Calculated properties

compound & space group & case & theory & remark & result & measured \\
\hline
MgCrF5 & C2/c & - & RPA@r²SCAN & - & formation energy from the elements -3.24 eV per atom & - \\
TaTi2S2Se4 & Cm & -1.5% biaxial (001) strain at constant perpendicular cell length & HSEsol & - & mean density of states in a window of roughly ±0.2 eV centred on EF 0.317 states/eV per atom & - \\
Sr2PbSb2 & Cmc2_1 & - & DFT (PBEsol) & doubtful: the gap is so narrow that the bands may be inverted & electron effective mass 0.41 m0 & - \\
wurtzite-stannite Cu2HgGeS4 & - & ε_biax = +0.75% in the (010) plane & DFT (PBEsol) & - & mean atomic volume 19.8 A^3/atom & unstrained Cu2HgGeS4 (I-42m): volume = 19.84 Å³/atom (diffraction) \\
La2YAu3O6 & C2/m & - & DFT (PBEsol) & doubtful & electron effective mass 0.42 m0 & - \\
CsRbBi3 & Fmmm & - & DFT (PBEsol) & - & mean atomic volume 43.3 A^3/atom & - \\
PbCd3S4 & Pm & - & TM & doubtful: it relaxed to a cell whose proportions differ from the given one's by over 8% & formation energy from the elements -0.52 eV per atom & - \\
C8H7IO2Ru & P-1 & - & DD-RSH-CAM+SOC & - & calculated Eg (direct) 5.102 eV & - \\
Li2C2N2SeS & P1 & - & r²SCANh & - & calculated band-gap energy 5.25 eV & - \\
In7Pb5 & Pmm2 & ε_biax = +0.75% in the (001) plane & r2SCAN meta-GGA & - & maximum distance from In to its first-shell neighbors 3.724 Å; out-of-plane strain normal to (001) -0.944 % & - \\
PbHgSSe & P2/m & - & r2SCAN meta-GGA & - & mean atomic volume 25.2 A^3/atom & - \\
PbCdSe2 & P3m1 & - & DFT (PBEsol) & without LO-TO splitting & highest optical phonon frequency at Γ 180 cm⁻¹ & - \\
Ca2ScIn9 & I4/mmm & - & DFT (PBEsol) & - & D_calc 6.735 g/cc; average nearest-neighbor distance ⟨dNN⟩ 3.193 Å; a 6.475 Å; c-axis lattice parameter 27.25 Å; average nearest-neighbor distance at the 12-coordinate Sc site 3.207 Å & - \\
CClN & I4mm & at 6 GPa & HSE06+D3 & - & a 4.357 Å; c-axis lattice parameter 5.397 Å; D_calc 1.993 g/cc; average nearest-neighbor distance ⟨dNN⟩ 1.299 Å; minimum distance from Cl to its nearest neighbors 1.589 Å; maximum distance from Cl to its first-shell neighbors 1.589 Å & - \\
PbCd2ZnSe4 & Cm & ε_biax = -0.8% in the (010) plane & DFT (PBEsol) & - & mean atomic volume 28.0 A^3/atom & - \\
Mg2HgCdTe4 & P3m1 & - & TASK & - & calculated band-gap energy 1.48 eV & - \\
TiBr2I2 & Cmmm & sheared by +5.4% between the [001] and [100] axes & HSE06+D3 & - & calculated band-gap energy 1.28 eV & - \\
Na6GeSO8 & I4_1/amd & - & MACE-MPA-0 (machine-learned potential) & - & modulus of rigidity (Hill average) 19.25 GPa; modulus of elasticity (Hill average) 50.35 GPa; C11 74.16 GPa; C12 33.79 GPa; C13 35.82 GPa; C33 46.10 GPa & - \\
In6AsP5 & P31m & +1.5% shear strain between [11-20] and [1-100] & DFT (PBEsol) & - & strain energy 0.559 meV/atom; shear stress component 0.463 GPa & - \\
Li3BrI2 & Imm2 & - & B3PW91 & - & calculated Eg (direct) 5.781 eV & - \\
C6H14O5 & C2 & at 1.5 GPa & DD-r²SCANH & - & calculated band-gap energy 9.85 eV & - \\
Sr2Mn4GaSi3 & Amm2 & - & HSE06 hybrid DFT & - & calculated band-gap energy 0.00 eV & - \\
Nb5CN4 & R-3m & at 20 GPa & DFT-LDA & - & calculated band-gap energy 0.00 eV & - \\
Sc2LiAgTe4 & Ima2 & - & HSE06 hybrid DFT & - & calculated Eg (direct) 1.101 eV & - \\